Simulation summary

Q: What does DFT (PBEsol) give for the (100) surface plane of Ti$_{2}$NbPd$_{8}$ (C2/m) (13.2 Å thick film)?
A: The density of states within about 0.2 eV of the Fermi level is 0.676 states/eV per atom.

Task: estimate the DFT (PBEsol) result for the (100) surface plane of B11 TiAu (P4/nmm) (9.9 Å thick film).
Answer: surface energy 2.1 J/m2

Q: What does HSE06 hybrid DFT give for the (100) surface of BeZn3Se4 (I-42m) (5.5 Å film)?
A: The calculated smallest direct gap is 1.574 eV.

Q: What does r²SCAN0 give for $\mathrm{Ag_{Cu}}$ (site 1 of 2) in enargite-type copper selenophosphate (site fraction 1/12)?
A: The calculated widest gap near the Fermi level is 1.972 eV and the calculated gap between filled and empty levels is 1.972 eV.
As measured, undoped Cu3PSe4 (Pmn21) has a band gap of 1.4 eV (powder, 295 K, diffuse reflectance).

Q: What does MEAM (force field) give for the (110) surface of Co2Pt (I4/mmm) (3.7 Å film)?
A: The surface energy is 2.2 J/m2.

Q: What does PET-OMat-S+D3(BJ) (machine-learned potential) give for Zr2S3Se (C2/m)?
A: The lowest optical phonon at the zone centre (negative if imaginary) is 47.99 cm⁻¹.

Q: What does r2SCAN meta-GGA give for $\mathrm{Pb_{Al}}$ in Au$_{5}$Ag$_{4}$Al (P4/mmm) (site fraction 1/4)?
A: The lattice constant a is 3.013 Å, the lattice constant c is 19.31 Å, the mean distance from the doped site to its 12 nearest neighbours is 2.936 Å and the change in volume per atom is 2.463 %.

Q: What does DFT (PBEsol) give for Y$_{2}$CuAs$_{2}$ (P6$_{3}$/mmc) (remark: doubtful)?
A: The density of states within about 0.2 eV of the Fermi level is 0.344 states/eV per atom.

Task: estimate the DFT (PBEsol) result for a (100) film of Ta8Pd (about 10 Å thick, with Nb for the outermost Ta).
Answer: density of states within about 0.2 eV of the Fermi level 1.141 states/eV per atom

Q: What does HSE06 hybrid DFT give for $\mathrm{C_{i}}^{0}$ in MgAg$_{8}$Sn$_{2}$ (P$\bar{1}$) (33 atoms per supercell)?
A: The density of states within about 0.4 eV of the Fermi level is 0.242 states/eV per atom.

Task: estimate the DFT (PBEsol) result for Ti6SnGePt (P-6).
Answer: volume 17 Å³/atom

Q: What does DFT (PBEsol) give for KLiZnO$_{2}$ (C2/m)?
A: The formation energy is -1.6 eV/atom.

Task: estimate the PET-OMat-S (machine-learned potential) result for the (100) surface plane of ordered Cd$_{0.5}$Zn$_{0.5}$S (P$\bar{4}$m2) (5.9 Å thick film).
Answer: surface energy 0.4 J/m2

Q: What does DFT (PBEsol) give for RuCuGa$_{2}$ (P4/mmm)?
A: The density of states within about 0.2 eV of the Fermi level is 0.308 states/eV per atom, the mean Fermi velocity is 6.368 10⁵ m/s, the shear modulus (Hill average) is 63.08 GPa, the Young's modulus (Hill average) is 168.3 GPa, the elastic constant C11 is 229.3 GPa and the elastic constant C12 is 143.3 GPa.

Q: What does PBEsol+DMFT give for $\mathrm{Cl_{F}}$ in AgCrTeF$_{2}$ (P2/m) (site fraction 1/12)?
A: The largest lasting moment of a d shell in the paramagnet is 3.531 μB and the largest instantaneous moment of a d shell is 3.631 μB.

Task: estimate the r²SCAN+SOC result for $\mathrm{Sc_{Ag}}^{0}$ (next to 11 Ag and 1 Sc) in ScAg$_{8}$ (I4/mmm) (supercell size: 27 atoms, chemical potential limit: Ag-rich) (remark: doubtful: it includes the strain energy of another functional's geometry).
Answer: formation energy 0.0 eV

Q: What does PBE0 give for Ca$_{12}$SnSi$_{3}$O$_{4}$ (Im$\bar{3}$m)?
A: The calculated band gap is 1.1 eV.

Task: estimate the r2SCAN meta-GGA result for MgCdHg$_{4}$S$_{6}$ (Cm).
Answer: formation energy -0.5 eV/atom

Q: What does r2SCAN meta-GGA give for $\mathrm{Vac_{Ca}}^{0}$ in Ca$_{2}$VIr$_{3}$ (P6$_{3}$/mmc) (36 atoms per supercell)?
A: The mean outward shift of the defect site's first shell of neighbours is -0.050 Å and the largest shift of a host atom is 0.744 Å.

Q: What does DFT (PBEsol) give for the (110) surface plane of ordered Hf$_{0.5}$Ti$_{0.5}$Si$_{2}$ (F222) (6.3 Å thick film)?
A: The calculated band gap is 0.0 eV.

Q: What does r²SCAN+D3(BJ)-ATM give for Sn2AgAu3In2Bi2 (P3m1)?
A: The density of states within about 0.4 eV of the Fermi level is 0.382 states/eV per atom.

Task: estimate the DFT (PBEsol) result for the (10$\bar{1}$1) surface plane of Zr$_{3}$O$_{2}$ (R$\bar{3}$c) (6.9 Å thick film).
Answer: work function 3.0 eV

Task: estimate the r²SCAN+SOC result for the (001) surface plane of TaNb$_{2}$ (I4/mmm) (14.8 Å thick film).
Answer: surface energy 2.4 J/m2

Task: estimate the r²SCAN+SOC result for the (100) surface plane of AuCu$_{3}$ (I4/mmm) (7.4 Å thick film) (remark: doubtful: it includes the strain energy of another functional's geometry).
Answer: surface energy 1.6 J/m2

Task: estimate the r2SCAN meta-GGA result for a (001)-oriented slab of Au$_{4}$Ag$_{3}$In$_{2}$ (≈8-Å-thick layer with the outermost Ag substituted by Sn, indices in the ordered crystal's lattice basis).
Answer: density of states within about 0.2 eV of the Fermi level 0.332 states/eV per atom

Task: estimate the DFT (PBEsol) result for a neutral Y vacancy in YCoAl5 (P4/mmm) (28-atom cell).
Answer: density of states within about 0.4 eV of the Fermi level 0.373 states/eV per atom

Task: estimate the r2SCAN meta-GGA result for ScZnIn$_{2}$ (Cmcm).
Answer: formation energy -0.3 eV/atom

Task: estimate the HSE06 hybrid DFT result for the (001) surface plane of MoCoGe (Pnma) (6.9 Å thick film).
Answer: calculated band gap 0.0 eV

Q: What does DFT-LDA give for the (110) surface plane of PuRu (Pm$\bar{3}$m) (11.7 Å thick film) (remark: doubtful)?
A: The surface energy is 1.4 J/m2.

Q: What does r²SCAN+rVV10 give for a sheet of Hf4S7Se (Cm) (2 layers)?
A: The ionization energy is 6.5 eV.

Q: What does HISS give for a neutral Ga vacancy (site 2 of 3) in InGa5Al2N8 (C222) (32-atom cell) (remark: doubtful: the k-points may have missed a band edge, or a crossing of bands)?
A: The calculated widest gap near the Fermi level is 1.410 eV and the calculated gap between filled and empty levels is 1.410 eV.

Q: What does PBEsol+SOC give for the (100) surface plane of Pt$_{6}$Ni$_{5}$Al (C2/m) (6.5 Å thick film)?
A: The surface energy is 2.0 J/m2.